Compound, Symmetry, Case, Theory, Calculated energy band gap [eV], observed
Al2SeS, Cm, -, r2SCAN+rVV10, 1.53, -
Ni4PtSi3, R3, -, RPBE, 0.00, -
Pb2ZrSnO6, P4/mmm, cell parameters taken from Pb2TiSnO6, LDA, 2.42, -
GaAl2N3, Cm, uniaxially strained by +3% along [100], HSE06@PBE, 4.23, "GaAl2N3 (alloy, P63mc): band gap = 4.87 eV (film, optical transmittance and reflectance)"